Calculated properties

Task: estimate the r²SCAN result for M'-LuTaO4 (space group P2/c) (+1% uniaxial strain along [010]).
Answer: unit cell dimension a 5.059 angstrom, b-axis lattice constant 5.477 angstrom, unit-cell parameter c 5.240 angstrom, density ρ 9.656 g/cm3, mean NN distance 1.971 angstrom and minimum distance from Ta to its nearest neighbors 1.876 angstrom
In the lab, LuTaO4 (M'-type fergusonite, P2/a, P2/c) shows a = 5.237, b = 5.424, c = 5.058 Å (ceramic, P2/a setting, powder XRD, on the paper's own axes). In the lab, unstrained LuTaO4 (phase not stated) shows a density of 9.75 g/cm³.

Q: What does PBEsol give for Ag2NiSn (space group Fm-3m)?
A: The unit cell dimension a is 6.396 angstrom, the density ρ is 9.979 g/cm3 and the mean NN distance is 2.770 angstrom.

Q: What does PBE+D3(BJ) give for BiSbTe2 (space group P3m1) (-3.6% biaxial strain in the (0001) plane)?
A: The unit cell dimension a is 4.206 angstrom, the unit-cell parameter c is 24.58 angstrom, the density ρ is 7.751 g/cm3, the mean NN distance is 3.025 angstrom, the minimum distance from Te to its nearest neighbors is 2.980 angstrom and the distance from tellurium to the furthest atom in its first coordination sphere is 3.411 angstrom.

Task: estimate the PBEsol result for ordered In0.5Al0.5N (space group R-3m).
Answer: unit cell dimension a 3.075 angstrom, unit-cell parameter c 15.27 angstrom, density ρ 6.767 g/cm3 and mean NN distance 2.139 angstrom

Task: estimate the PBE+U result for Tl6MnGe2F18 (space group P-3m1).
Answer: unit cell dimension a 11.04 angstrom and unit-cell parameter c 5.106 angstrom

Q: What does PBEsol give for β-manganese dioxide (space group P42/mnm)?
A: The unit cell dimension a is 4.376 angstrom, the unit-cell parameter c is 2.831 angstrom, the density ρ is 5.325 g/cm3 and the mean NN distance is 1.867 angstrom.
When it is measured, a = 4.41, c = 2.88 Å (rutile type, X-ray diffraction) and the density is 5.03 g/cm³ (pyrolusite, 298 K).

Task: estimate the PBE+D3(BJ) result for BiTaSe4 (space group P-6m2) ((0001) in-plane biaxial strain of -0.75%).
Answer: unit cell dimension a 3.529 angstrom, unit-cell parameter c 13.26 angstrom, density ρ 8.192 g/cm3, mean NN distance 2.748 angstrom, minimum distance from Bi to its nearest neighbors 2.875 angstrom and distance from bismuth to the furthest atom in its first coordination sphere 2.875 angstrom

Task: estimate the PBEsol result for K2CuLaCl6 (space group Fm-3m).
Answer: unit cell dimension a 10.38 angstrom, density ρ 2.931 g/cm3, mean NN distance 2.731 angstrom, minimum distance from Cu to its nearest neighbors 2.462 angstrom and distance from copper to the furthest atom in its first coordination sphere 2.462 angstrom

Task: estimate the PBE+D3(BJ) result for orthorhombic silicon disulfide.
Answer: unit cell dimension a 5.391 angstrom, b-axis lattice constant 9.544 angstrom, unit-cell parameter c 5.520 angstrom, density ρ 2.156 g/cm3 and mean NN distance 2.140 angstrom
When it is measured, a = 5.564 Å (structure determination, on the paper's own axes) and the density is 2 g/cm³.

Q: What does PBE+D3(BJ) give for Mo3WS5Se3 (space group P3m1) ((0001) in-plane biaxial strain of -1.6%)?
A: The unit cell dimension a is 3.145 angstrom, the unit-cell parameter c is 24.79 angstrom, the density ρ is 6.796 g/cm3, the mean NN distance is 2.424 angstrom, the minimum distance from Mo to its nearest neighbors is 2.389 angstrom and the distance from molybdenum to the furthest atom in its first coordination sphere is 2.514 angstrom.

Task: estimate the PBE result for ZnTlAlO4 (space group R3m).
Answer: unit cell dimension a 3.359 angstrom, unit-cell parameter c 26.22 angstrom, density ρ 7.016 g/cm3 and mean NN distance 1.979 angstrom

Q: What does PBEsol give for InGaO3 (space group R-3) ((0001) in-plane biaxial strain of -1.2%)?
A: The unit cell dimension a is 5.179 angstrom, the unit-cell parameter c is 14.27 angstrom, the density ρ is 6.990 g/cm3, the mean NN distance is 1.977 angstrom, the minimum distance from Ga to its nearest neighbors is 1.946 angstrom and the distance from gallium to the furthest atom in its first coordination sphere is 2.058 angstrom.

Task: estimate the rVV10 result for Sb2Se2Te (space group R-3m).
Answer: unit cell dimension a 4.221 angstrom, unit-cell parameter c 29.22 angstrom, density ρ 5.844 g/cm3 and mean NN distance 2.941 angstrom
When it is measured, a = 4.12, c = 29.5 Å (hexagonal, single crystal, approximate, end of single-phase solid solution range).

Task: estimate the PBEsol result for MnCo2 (space group P-3m1).
Answer: unit cell dimension a 2.422 angstrom, unit-cell parameter c 5.957 angstrom, density ρ 9.480 g/cm3, mean NN distance 2.409 angstrom, minimum distance from Co to its nearest neighbors 2.409 angstrom and distance from cobalt to the furthest atom in its first coordination sphere 2.469 angstrom

Q: What does LDA give for MnTiO4 (space group Cmmm) ((100) in-plane biaxial strain of +1.6%)?
A: The unit cell dimension a is 6.242 angstrom, the b-axis lattice constant is 6.434 angstrom, the unit-cell parameter c is 2.910 angstrom, the density ρ is 4.740 g/cm3, the mean NN distance is 1.886 angstrom and the minimum distance from O to its nearest neighbors is 1.871 angstrom.

Task: estimate the r²SCAN result for TiRuTe (space group F-43m) ((111) in-plane biaxial strain of +4.5%).
Answer: unit cell dimension a 6.209 angstrom, density ρ 7.710 g/cm3, mean NN distance 2.556 angstrom, minimum distance from Ru to its nearest neighbors 2.509 angstrom, distance from ruthenium to the furthest atom in its first coordination sphere 2.746 angstrom and lattice strain Δd/d0 of the (111) planes -4.160 %

Q: What does PBEsol give for Be3Cd2Zn2Se7 (space group R3m)?
A: The unit cell dimension a is 3.904 angstrom, the unit-cell parameter c is 68.44 angstrom, the density ρ is 5.158 g/cm3 and the mean NN distance is 2.331 angstrom.

Task: estimate the PBEsol result for In2GaN3 (space group Pm) (+1.2% uniaxial strain along [010]).
Answer: unit cell dimension a 5.896 angstrom, b-axis lattice constant 3.439 angstrom, unit-cell parameter c 8.347 angstrom, density ρ 6.698 g/cm3, mean NN distance 2.037 angstrom and minimum distance from Ga to its nearest neighbors 1.957 angstrom

Task: estimate the PBE result for ordered Sn0.125Si0.875C (space group R3m).
Answer: unit cell dimension a 3.157 angstrom, unit-cell parameter c 62.22 angstrom, density ρ 3.817 g/cm3, mean NN distance 1.904 angstrom, minimum distance from Si to its nearest neighbors 1.849 angstrom and distance from silicon to the furthest atom in its first coordination sphere 1.928 angstrom

Task: estimate the PBEsol result for Nb2Mo2CN3 (space group P3m1).
Answer: unit cell dimension a 2.880 angstrom, unit-cell parameter c 11.44 angstrom, density ρ 8.727 g/cm3 and mean NN distance 2.165 angstrom

Task: estimate the PBE+U result for Li3Ni4SnO8 (space group P-1).
Answer: unit cell dimension a 5.973 angstrom, b-axis lattice constant 5.980 angstrom and unit-cell parameter c 5.993 angstrom

Q: What does PBEsol give for HfVO4 (space group P21/c) (-0.8% axial strain in the [010] direction)?
A: The unit cell dimension a is 5.544 angstrom, the b-axis lattice constant is 4.654 angstrom, the unit-cell parameter c is 5.564 angstrom, the density ρ is 7.411 g/cm3, the mean NN distance is 1.936 angstrom and the minimum distance from O to its nearest neighbors is 1.900 angstrom.

Q: What does PBE+U give for CsCrTe2O6 (space group P63mc)?
A: The unit cell dimension a is 5.769 angstrom and the unit-cell parameter c is 13.23 angstrom.

Q: What does PBE give for niobium dioxide (space group C2/m)?
A: The unit cell dimension a is 13.27 angstrom, the b-axis lattice constant is 3.888 angstrom, the unit-cell parameter c is 6.870 angstrom, the density ρ is 5.024 g/cm3, the mean NN distance is 1.938 angstrom and the conventional unit-cell parameter β is 111.3 °.
In the lab, NbO2 (I41/a) shows a density of 5.9 g/cm³ (X-ray).

Q: What does PBE give for RuCo2NiSi8 (space group C2/m) (at 9 GPa)?
A: The unit cell dimension a is 12.65 angstrom, the b-axis lattice constant is 3.756 angstrom, the unit-cell parameter c is 6.592 angstrom, the density ρ is 5.401 g/cm3, the mean NN distance is 2.289 angstrom and the minimum distance from Ni to its nearest neighbors is 2.300 angstrom.

Task: estimate the PBEsol result for TaNb2VO10 (space group Amm2) ((100) in-plane biaxial strain of -1%).
Answer: unit cell dimension a 7.015 angstrom, b-axis lattice constant 6.957 angstrom, unit-cell parameter c 9.163 angstrom, density ρ 4.290 g/cm3, mean NN distance 1.809 angstrom and minimum distance from O to its nearest neighbors 1.721 angstrom

Task: estimate the PBE+D3(BJ) result for 1T-PtSe2 (space group P-3m1).
Answer: unit cell dimension a 3.773 angstrom, unit-cell parameter c 4.806 angstrom, density ρ 9.894 g/cm3 and mean NN distance 2.526 angstrom
In the lab, it shows a = 3.72, c = 5.06 Å (CdI2 type (C6)) and a density of 9.53 g/cm³.

Task: estimate the PBE result for Cs2RbF3 (space group I4/mmm).
Answer: unit cell dimension a 4.251 angstrom, unit-cell parameter c 18.00 angstrom, density ρ 4.170 g/cm3, mean NN distance 2.917 angstrom, minimum distance from Rb to its nearest neighbors 2.872 angstrom and distance from rubidium to the furthest atom in its first coordination sphere 3.006 angstrom

Q: What does PBEsol give for HfSn2SiO8 (space group Cmm2)?
A: The unit cell dimension a is 6.555 angstrom, the b-axis lattice constant is 6.570 angstrom, the unit-cell parameter c is 6.173 angstrom, the density ρ is 7.145 g/cm3, the mean NN distance is 1.909 angstrom and the minimum distance from Si to its nearest neighbors is 1.817 angstrom.

Task: estimate the PBE result for chromium niobate (space group Cmmm) (+0.75% axial strain in the [010] direction).
Answer: unit cell dimension a 6.515 angstrom, b-axis lattice constant 6.680 angstrom, unit-cell parameter c 3.048 angstrom, density ρ 5.229 g/cm3, mean NN distance 1.994 angstrom and minimum distance from Nb to its nearest neighbors 1.987 angstrom

Q: What does PBE+U give for Ag2Hf2MnF14 (space group C2/m)?
A: The unit cell dimension a is 9.230 angstrom, the b-axis lattice constant is 6.784 angstrom, the unit-cell parameter c is 9.237 angstrom and the conventional unit-cell parameter β is 90.80 °.

Task: estimate the PBEsol result for a 2D sheet of ordered W0.75Mo0.25S2.
Answer: unit cell dimension a 6.290 angstrom, mean NN distance 2.397 angstrom, vertical height h between the lowest and highest atoms 3.132 angstrom, minimum distance from Mo to its nearest neighbors 2.397 angstrom and distance from molybdenum to the furthest atom in its first coordination sphere 2.397 angstrom